First-principles data

| formula | symmetry | system | method | volume [Å3/atom] | experiment |
|---|---|---|---|---|---|
| CaCu2SiAs | I4mm | - | PET-OMat-S (machine-learned potential) | 17.0 | - |
| LaNiBi2 | P4/nmm | - | PBEsol | 25.2 | - |
| Ge6SSeTe4 | P3m1, trigonal | -2% biaxial strain parallel to (0001) | rVV10 | 26.9 | - |
| ReGe | P213, cubic | - | r2SCAN+SOC | 14.7 | - |
| Hf4SnO9 | C2, monoclinic | - | PBEsol | 15.8 | - |
| tetragonal WO3 | P4/nmm, tetragonal | - | PBEsol | 13.9 | volume 13.83 Å³/atom (diffraction) |
| Bi2InTlO8 | C2/m, monoclinic | - | PBEsol | 15.9 | - |
| AlGa4AgSe8 | P-42m, tetragonal | - | HSE06 | 25.3 | - |